wurtzite GaP (space group P63mc) was studied in GFN1-xTB (tight binding), where its elastic stiffness constant C44 equals 31.87 GPa, its polycrystalline Poisson's ratio ν (Hill average) equals 0.263, its Vickers hardness (empirical model) equals 5.878 GPa, its v_L (polycrystal) equals 5.711 km s⁻¹, its transverse acoustic velocity v_T in polycrystalline form equals 3.239 km s⁻¹ and its elastic-constant Debye temperature T_D equals 379.6 K. Measurements on GaP (F-43m) find a Poisson's ratio of 0.244 (isotropic average of measured elastic constants), a Knoop hardness of 8.34 GPa, a longitudinal speed of sound of 6.3 km/s and a transverse speed of sound of 3.75 km/s. Measurements on GaP (cubic, F-43m) find a Debye temperature of 445 K (300 K).